DFT results

## CuPd5Sn2 (#25)
PET-OMat-S (machine-learned potential) results
lowest optical phonon at the zone centre (negative if imaginary): 65.01 cm⁻¹

## Mg3HgS2Se2 (Cm)
GLLB-SC results
mean electron effective mass: 0.21 m_e

## ordered In0.75Al0.25P (#156)
PBEsol results
hole mass (harmonic mean over directions): 0.219 m_e

## TaSe2, sheet, -1.2% biaxial strain in its plane
r2SCAN results
work function: 5.51 eV

## As3BiSe2Te4 (#44)
MACE-MPA-0 (machine-learned potential) results
formation energy: 0.02 eV/atom

## ordered Mg0.25Cd0.5Hg0.25Se (#8)
PBEsol results
formation energy: -0.64 eV/atom

## InSbSeTe2, atomically thin sheet
PBE results
mean distance to the nearest neighbour: 2.821 Å
height between the outermost atoms: 7.605 Å
lattice constant a: 4.206 Å
lattice constant b: 7.412 Å
mean distance from the In site to its 6 nearest neighbours: 3.092 Å

## Sc2O2S (P63/mmc), +0.5% uniaxial strain along [1-100]
PET-OMAD-S (machine-learned potential) results
volume: 13.3 Å³/atom
observed: unstrained Sc2O2S (P63/mmc): volume 13.43 Å³/atom (diffraction)

## Bi2Mg2Yb (#164), -1.2% (0001) biaxial strain
HSE06 results
remark: 4f levels left out
computed band gap: 1.06 eV
observed: unstrained Bi2Mg2Yb (P-3m1): band gap 0.3 eV (powder, thermal gap from Arrhenius fit of intrinsic resistivity)

## AsClTa (#160)
LDA results
density of states within about 0.2 eV of the Fermi level: 0.547 states/eV per atom
mean Fermi velocity: 3.592 10⁵ m/s

## Cu2Th (#191)
PBEsol results
density of states within about 0.2 eV of the Fermi level: 0.687 states/eV per atom
mean Fermi velocity: 4.190 10⁵ m/s
shear modulus (Hill average): 37.53 GPa
Young's modulus (Hill average): 100.8 GPa
elastic constant C11: 178.2 GPa
elastic constant C12: 94.96 GPa

## ordered Mo0.375W0.625N (#12)
PBE results
shortest distance from N to its first shell of neighbours: 2.176 Å
longest distance from N to its first shell of neighbours: 2.208 Å